DFT results

CdH6Sr2 (Fm-3m, #225) was studied in DFT-LDA, where its formation energy equals -0.41 eV per atom.

As2Bi3Ga2In3 (R3m, #160) was studied in HSE06 hybrid DFT, where its formation energy equals -0.15 eV per atom.

Cr2Fe (Cmcm, #63) was studied in DFT-LDA (remark: doubtful: it includes the strain energy of another functional's geometry), where its formation energy equals 0.11 eV per atom.

PbFCl-type FISr was studied in GGA-PBEsol, where its formation energy equals -2.98 eV per atom.

ilmenite-type LiNbO3 (R-3) was studied in r2SCAN meta-GGA, where its formation energy equals -2.83 eV per atom. As measured, LiNbO3 (rhombohedral, R3c) has a formation enthalpy of -1342 kJ/mol, or -2.782 eV/atom (powder, 298 K, oxide melt solution calorimetry with thermochemical cycle).

Within r2SCAN+rVV10, Nb2Se (P4/nmm, #129) is found to have a formation energy of -0.63 eV per atom.

AlRuSc2 (Fm-3m, #225) was studied in RPA@r2SCAN, where its formation energy equals -0.54 eV per atom.

GaMgNi (Amm2, #38) was studied in r2SCAN+rVV10, where its formation energy equals -0.23 eV per atom.

Within vdW-DF2, Li5O6Rb (Imm2, #44) is found to have a formation energy of -1.57 eV per atom.

Within r2SCAN meta-GGA, Ag2LiRbTe2 (P-3m1, #164) is found to have a formation energy of -0.70 eV per atom.

SiGe3N4O2 (P1) was studied in GGA-PBEsol, where its formation energy equals -0.90 eV per atom.

IrKS2 (P6_3/mmc, #194) was studied in TPSS (remark: doubtful: it includes the strain energy of another functional's geometry), where its formation energy equals -0.67 eV per atom.

GeMgSe2 (P-3m1, #164) was studied in r2SCAN meta-GGA, where its formation energy equals -0.73 eV per atom.

Within GGA-PBEsol, AlCNb2 (R-3m, #166) is found to have a formation energy of -0.49 eV per atom.

AlO8ScTa2 (Imm2, #44) was studied in GGA-PBEsol, where its formation energy equals -3.11 eV per atom.

AgBeO4V (I-4, #82) was studied in HSE06 hybrid DFT, where its formation energy equals -2.11 eV per atom.

MgSe6Zn5 (Cm, #8) was studied in GGA-PBEsol, where its formation energy equals -0.75 eV per atom.

Hg3S2Te (P3m1) was studied in r2SCAN meta-GGA, where its formation energy equals -0.18 eV per atom.

Within GGA-PBEsol, BaPb2SnTe4 (P4/mmm, #123) is found to have a formation energy of -0.66 eV per atom.

Within DFT-LDA, Ag4GeSe6Si (Cm, #8) (remark: doubtful: it includes the strain energy of another functional's geometry) is found to have a formation energy of -0.10 eV per atom.

Cd5S2Te4Zn (P3m1, #156) was studied in GGA-PBEsol, where its formation energy equals -0.44 eV per atom.

Within GGA-PBEsol, B2LuO6Sc (R-3, #148) is found to have a formation energy of -3.10 eV per atom.

Al5Cu4Ni (P4/mmm, #123) was studied in MS-PBEl (remark: doubtful: it includes the strain energy of another functional's geometry), where its formation energy equals -0.33 eV per atom.

Hf2InN (R-3m, #166) was studied in GGA-PBEsol, where its formation energy equals -1.10 eV per atom.